r²SCAN+D3 gives rhombohedral Sb2Te3 (R-3m) a cell length a of 4.280 Å and a lattice parameter c of 30.973 Å. Experimentally, it has a = 4.275, c = 30.49 Å (300 K).
rVV10 predicts that RbAuI3 (C2/m) has an enthalpy of formation of -0.66 eV atom⁻¹.
G₀W₀@r²SCAN gives Ga4SnSe7 (Pc) (on the r2SCAN+rVV10 structure) a calculated Eg of 3.00 eV. Experiment gives Ga4SnSe7 (Pc) a band gap of 2.55 eV.
HSE06 hybrid DFT gives TaPt3 (P21/m) a mean atomic volume of 15.4 Å³ per atom. When it is measured, the volume is 15.35 Å³/atom (diffraction).
rev-vdW-DF2, Reuss's bound, as under hydrostatic pressure predicts that α-PbAlO(BO3) has a bulk modulus K of 73 GPa.
rev-vdW-DF2 gives β-brass (CuZn) a c33 of 128 GPa, a c44 of 83.3 GPa and a c66 of 83.3 GPa. Experimentally, CuZn (Pm-3m) has a C44 of 82.4 GPa (bcc, single crystal, ordered).
BLYP predicts that MnSO4 (Cmcm) has a calculated direct gap Eg^dir of 2.29 eV.
vdW-DF3-opt2 predicts that cubic Laves phase NbCo2 has a cell length a of 6.681 Å. In experiments on it, a = 6.758 Å (C15 Cu2Mg type).
MS2 predicts that ZrW2O8 (P2_13) has a bulk modulus K of 98 GPa. Experiment gives it a bulk modulus of 74.5 GPa (alpha, cubic, 300 K, resonant ultrasound).
HSE06+D3 predicts that eitelite Na2Mg(CO3)2 has a bulk modulus K of 79 GPa. As measured, it has a bulk modulus of 68.6 GPa (single crystal, synchrotron single-crystal XRD in a diamond-anvil cell).
optB88-vdW predicts that Bi2Ga4O9 (Pbam) has a cell length a of 7.979 Å, a b of 8.418 Å and a lattice parameter c of 5.975 Å. As measured, Bi2Ga4O9 (Pbam) has a = 7.64, b = 8.114, c = 5.794 Å (293 K, diffraction, on the paper's own axes).
HSE06, corrected for spin-orbit coupling gives B2 HfCo (Pm-3m) an enthalpy of formation of -0.51 eV atom⁻¹. Experiment gives it a formation enthalpy of -85.7 kJ/mol (by direct synthesis calorimetry).
optB86b-vdW predicts that ErVO4 (I41/amd) has a cell length a of 7.079 Å and a lattice parameter c of 6.245 Å. Measurements on ErVO4 (I41/amd) find a = 7.101, c = 6.274 Å (X-ray powder diffraction).
RPBE predicts that rock-salt EuTe has a magnetic moment per atom of 3.50 μB/atom.
DFT-LDA gives α-Ti (P6_3/mmc) a mean atomic volume of 16.1 Å³ per atom. In the lab, it shows a volume of 17.64 Å³/atom (diffraction).
r²SCAN0 predicts that HoFeO3 (Pnma) has a mean atomic volume of 10.9 Å³ per atom. Experimentally, HoFeO3 (Pnma) has a volume of 11.22 Å³/atom (diffraction).
revPBE+D3 predicts that B1 KI has an enthalpy of formation of -1.54 eV atom⁻¹. Experiment gives it a formation enthalpy of -327.6 kJ/mol (NaCl type, 298 K).
rVV10 predicts that Ba2YCu3O7 (Pmmm) has a c33 of 156 GPa, a c44 of 49.5 GPa and a c66 of 82.5 GPa.
rev-vdW-DF2 gives Rb5Li6B11O22 (C2) a cell length a of 11.651 Å, a b of 7.139 Å, a lattice parameter c of 13.747 Å and a beta of 106.70 degrees.
optB88-vdW gives In2Te3 (Imm2) a mean atomic volume of 36.9 Å³ per atom. As measured, In2Te3 (F-43m) has a volume of 35.18 Å³/atom (diffraction).
HSE06+D3 predicts that FeAl2O4 (Fd-3m) (remark: D3 may have made this false) has a m_spin(Fe) of 3.29 μB.
rVV10 gives double perovskite Cs2NaBiCl6 a calculated Eg of 3.63 eV. Measurements on it find an optical gap of 3.42 eV (UV-vis absorption).
PBE0 gives Ag3PO4 (P-43n) (on the r2SCAN structure) a calculated direct gap Eg^dir of 2.65 eV.
HSEsol gives palmierite-type Sr3(PO4)2 a c33 of 212 GPa, a c44 of 49.0 GPa and a c66 of 47.4 GPa.